Calculated properties

## CoPd in R-3m, -1.5% uniaxial strain along [0001]
r²SCAN results
DOS within ~0.2 eV of E_F: 0.992 states/eV per atom
average electron speed at the Fermi level: 3.832 10⁵ m/s
spin polarisation near the Fermi level: -75.29 %
highest spin magnetic moment among all atomic sites: 2.063 μB
experiment: unstrained CoPd (alloy, Fm-3m): ordered moment 2 μB (for Co, neutron diffuse scattering)

## Sc3InBN5 in R3m, no. 160
GGA-PBEsol results
remark: doubtful: it includes the strain energy of another functional's geometry
ΔH_f: -1.13 eV atom⁻¹

## TiZr2Ta5Si4 in Cmm2, no. 35
r²SCAN results
longest Si bond length in the first coordination shell: 2.713 Å

## MgHgO2 in Pmn21
SevenNet-0 (machine-learned potential) results
ΔH_f: -1.41 eV atom⁻¹

## InScN2 in P3m1, +2% biaxial strain in the (0001) plane
GGA-PBEsol results
cell volume per atom: 14.9 A^3/atom

## ordered YGa0.5Al0.5N2 in P3m1, no. 156
MACE-MPA-0 (machine-learned potential) results
cell volume per atom: 14.8 A^3/atom

## Cu2NiSe3 in P-6m2, no. 187, under an applied pressure of 3 GPa
GGA-PBEsol results
remark: doubtful: the smearing may have much effect on the result
magnetic moment per atom: 0.00 Bohr magnetons per atom

## Pt in Fm-3m, -1.5% biaxial strain in the (001) plane, other dimensions held
GGA-PBEsol results
DOS within ~0.2 eV of E_F: 1.803 states/eV per atom
average electron speed at the Fermi level: 4.239 10⁵ m/s

## SnGeO4 in P2/c, -1% biaxial strain in the (001) plane
GGA-PBE results
E(ε) − E(0): 2.392 meV/atom
mean in-plane stress σ_∥ (positive = tensile): -3.350 GPa

## ordered GeS0.25Se0.75 in Pm, no. 6, -1.6% biaxial strain parallel to (001)
rev-vdW-DF2 results
remark: doubtful
hole effective mass (harmonic mean over directions): 0.546 m_e

## Ru3Ir in Pmm2, -0.75% biaxial strain in the (010) plane
LDA (VWN) results
DOS within ~0.2 eV of E_F: 0.807 states/eV per atom
average electron speed at the Fermi level: 5.867 10⁵ m/s

## Al3P2As in P-3m1, no. 164, +3% biaxial strain parallel to (0001), zero out-of-plane strain
r²SCAN results
mean NN distance: 2.585 Å
d_min(Al–first shell): 2.560 Å
longest Al bond length in the first coordination shell: 2.677 Å